DFT results

We ran r²SCANh on Ag16 Ca7 Se16 Tl1 (P-3m1) and found that its cell volume per atom is 23.3 Å^3/atom. When SiAs (P-3m1) is calculated with r²SCAN+D4, the cell volume per atom is 23.0 Å^3/atom. We ran r²SCAN+rVV10 on MgIn2GeN4 (I-42m) and found that its cell volume per atom is 13.5 Å^3/atom. We ran r2SCAN on Fe1 Pt15 Se16 (Fmm2) and found that its cell volume per atom is 21.6 Å^3/atom. When Y2Co2Zn (Immm) is calculated with r2SCAN, the cell volume per atom is 18.6 Å^3/atom. When BiSc3Te2 (R-3m) is calculated with r²SCAN+rVV10, the cell volume per atom is 25.9 Å^3/atom. We ran r2SCAN on Br6 Ga2 Sr1 (R3) and found that its cell volume per atom is 37.2 Å^3/atom. When Co2 Cu1 Li2 O6 (C2/m) is calculated with r2SCAN, the cell volume per atom is 8.9 Å^3/atom. Experiment gives Cu1 F6 Sr2 (Cmce) a volume of 14.88 Å³/atom (diffraction). We ran r²SCAN+rVV10 on Cu1 F6 Sr2 (Cmce) and found that its cell volume per atom is 14.7 Å^3/atom. We ran r²SCAN+rVV10 on Ag16 Be8 Cl1 Sn8 Te32 (Cm) (no spin) and found that its cell volume per atom is 29.7 Å^3/atom. When ordered PbZr0.6Ti0.4O3 (Cm) is calculated with HSE06, the cell volume per atom is 13.8 Å^3/atom. When Al1 Rh1 Sc1 (I4mm) is calculated with r2SCAN, the cell volume per atom is 16.5 Å^3/atom. We ran HSE06 on LuInO3 (P63cm) and found that its cell volume per atom is 13.6 Å^3/atom. When Lu1 Pt1 Si1 (Pnma) is calculated with r2SCAN, the cell volume per atom is 17.7 Å^3/atom. We ran r²SCAN+rVV10 on Ge4 Sn2 Te7 (R-3m) and found that its cell volume per atom is 28.8 Å^3/atom. Experiment gives Ga2O3 (C2/m) a volume of 10.44 Å³/atom (273 K, diffraction). We ran r2SCAN on α-gallia (R-3c) and found that its cell volume per atom is 9.7 Å^3/atom. We ran r²SCAN+rVV10 on tetragonal Cu3SnS4 and found that its cell volume per atom is 18.9 Å^3/atom. When Nb2Te2Se (C2/m) is calculated with r²SCAN+rVV10, the cell volume per atom is 23.0 Å^3/atom. We ran r2SCAN on magnesium metaborate (C2/c) and found that its cell volume per atom is 7.8 Å^3/atom. When Al2 P4 Sr3 (C2/c) is calculated with r²SCAN+rVV10, the cell volume per atom is 24.7 Å^3/atom. We ran r2SCAN on MnNi6Al (P4/mmm) and found that its cell volume per atom is 11.1 Å^3/atom. We ran r2SCAN on Ga3 Ir2 La1 (P6/mmm) and found that its cell volume per atom is 18.1 Å^3/atom. Experimentally, K3 O8 P2 Tb1 (P21/m) has a volume of 14.01 Å³/atom (293 K, diffraction). When K3 O8 P2 Tb1 (P-3m1) is calculated with r2SCAN, the cell volume per atom is 15.1 Å^3/atom. We ran r2SCAN on NaTbSe4 (P4/nbm) and found that its cell volume per atom is 24.3 Å^3/atom.